Computed values

Within r²SCAN, tetragonal NaTaO3 in P4/mbm is found to have a formation energy of -2.9 eV/atom. Measurements on NaTaO3 (orthorhombic perovskite, Pnma) find a formation enthalpy of -1378 kJ/mol (powder, 298 K, oxide melt solution calorimetry with thermochemical cycle). Within HSE06+D3, Na2PbP2O7 in P-1 is found to have a formation energy of -2.3 eV/atom. RbSn3As3 in Pnma was studied in r2SCAN+rVV10, where its formation energy equals -0.3 eV/atom. Within r²SCAN, tetragonal Al₂InPd₅ in No. 139 is found to have a formation energy of -0.8 eV/atom. Within r2SCAN+U, triclinic SrCaCuP₂O₈ in No. 2 is found to have a formation energy of -2.7 eV/atom. orthorhombic TiSBr in No. 59 was studied in rev-vdW-DF2, where its formation energy equals -1.4 eV/atom. Within r²SCAN, Fe3B4 in Immm is found to have a formation energy of -0.2 eV/atom. Within r²SCAN, Zr2RhCu in P21/m is found to have a formation energy of -0.5 eV/atom. tetragonal Ga₇Cu₂Rh in No. 128 was studied in r²SCAN, where its formation energy equals -0.2 eV/atom. Y2C electride in R-3m was studied in r2SCAN+D4, where its formation energy equals -0.4 eV/atom. Within r²SCAN, orthorhombic GaZn₂Ti₃ in No. 65 is found to have a formation energy of -0.4 eV/atom. Within r2SCAN+rVV10, La5Te4I in R-3m is found to have a formation energy of -1.7 eV/atom. monoclinic Ir₂Y₂Si in No. 12 was studied in r²SCAN, where its formation energy equals -1.0 eV/atom. rhombohedral AlCdSbSe in No. 160 was studied in HSE06+D3, where its formation energy equals -0.5 eV/atom. cubic Pd₆SrP₂ in No. 205 was studied in r²SCAN, where its formation energy equals -0.7 eV/atom. Within r2SCAN+rVV10, monoclinic CaAl₂O₄ (monocalcium aluminate) in No. 11 is found to have a formation energy of -3.4 eV/atom. Measurements on CaAl2O4 (P21/c) find a formation enthalpy of -2327 kJ/mol (298 K). Within r2SCAN+rVV10, ScTiNi2Sn2 in R3m is found to have a formation energy of -0.6 eV/atom. ilmenite-type magnesium titanate was studied in r²SCAN, where its formation energy equals -3.2 eV/atom. In the lab, MgTiO3 (R-3) shows a formation enthalpy of -1576.2 kJ/mol. Within r2SCAN+rVV10, monoclinic BiSr₂RbO₅ in No. 14 is found to have a formation energy of -2.1 eV/atom. orthorhombic In₂Ag₃Rb in No. 63 was studied in r²SCAN, where its formation energy equals -0.1 eV/atom. monoclinic Ta₂AgTe₄ in No. 6 was studied in r²SCAN, where its formation energy equals -0.3 eV/atom. Within r²SCAN, WMoB2 in Amm2 is found to have a formation energy of -0.4 eV/atom. Within r2SCAN+rVV10, I-copper tungsten selenide is found to have a formation energy of -0.4 eV/atom. Within r2SCAN+rVV10, tetragonal Y₂RaO₂ in No. 139 is found to have a formation energy of -2.5 eV/atom. Cu2ZnSiTe2S2 in Fmm2 was studied in r²SCAN, where its formation energy equals -0.4 eV/atom. rhombohedral Ni₄P₃S₅ in No. 146 was studied in r²SCAN, where its formation energy equals -0.4 eV/atom. Na2HgSiTe4 in I-4 was studied in r²SCAN, where its formation energy equals -0.5 eV/atom. Na3LaO3 in Pm-3m was studied in r2SCANh, where its formation energy equals -2.2 eV/atom. monazite-type strontium chromate was studied in r2SCANh, where its formation energy equals -2.4 eV/atom. As measured, it has a formation enthalpy of -1435 kJ/mol, or -2.479 eV/atom (monoclinic). Fe4CoSi in P4/mmm was studied in r²SCAN, where its formation energy equals -0.2 eV/atom. Within GGA-PBEsol, ScRu3Al2 in P-3m1 is found to have a formation energy of -0.6 eV/atom. Within r²SCAN, monoclinic Cu₄Gd₄Cs₂S₉ in No. 12 is found to have a formation energy of -1.6 eV/atom.